Formula	Symmetry	System	Method	Remark	Static relative permittivity	experimental value
βII-lithium orthovanadate	-	uniaxial strain ε = -0.8% along [010]	DFT (PBE)	-	7	unstrained Li3VO4 (Pmn21): static permittivity = 6.65 (powder, microwave dielectric measurement)
CdSnS₂	R3m, #160	uniaxial strain ε = +1.5% along [11̄00]	PBE+D3(BJ)	doubtful	14	-
rutile GeO2	P42/mnm	started as Pnnm	DFT (PBE)	doubtful	15	static permittivity = 14.5 (single crystal, in the basal plane, infrared reflectance)
rocksalt lithium chloride	Fm3̄m, #225	(110) in-plane biaxial strain of +4.5%, no out-of-plane cell relaxation	r2SCAN meta-GGA	-	27	unstrained LiCl (Fm-3m): static permittivity = 11.95 (tabulated)
Al3P2As	Imm2	-	DFT (PBEsol)	-	11	-
zincblende boron phosphide	F4̄3m, #216	-	r2SCAN meta-GGA	-	9	static permittivity = 11
YScInN₃	P3m1, #156	sheared by +3% between the [112̄0] and [11̄00] axes	DFT (PBE)	-	52	-
ordered Sn₀.₅Si₀.₅O₂	I4₁md, #109	lattice fixed to that of GeSiO₄	DFT (PBEsol)	-	12	-
InGa3Al2P6	Pm	-	DFT (PBE)	-	12	-
rocksalt magnesium selenide	Fm3̄m, #225	uniaxial strain ε = -0.75% along [110]	r2SCAN meta-GGA	-	17	-
LiH₂N	I4̄, #82	-	PBE+D3(BJ)	-	6	-
RbSr2AsI2	P-6m2	-	DFT (PBEsol)	doubtful	10	-
tetragonal zirconia	-	-3% (110) biaxial strain	DFT (PBE)	-	46	unstrained ZrO2 (tetragonal, P42/nmc): static permittivity = 26 (ceramic, 298 K, at 100 kHz)
ordered LiCd₀.₅Zn₀.₅P	R3m, #160	-2% (0001) biaxial strain	DFT (PBEsol)	doubtful	16	-
demicheleite-(I) (bismuth sulfoiodide)	-	uniaxial strain ε = +3% along [010]	PBE+D3(BJ)	-	44	-
ordered AlAs₀.₇₅Sb₀.₂₅	Cm, #8	+3% (010) biaxial strain	DFT (PBEsol)	doubtful	13	-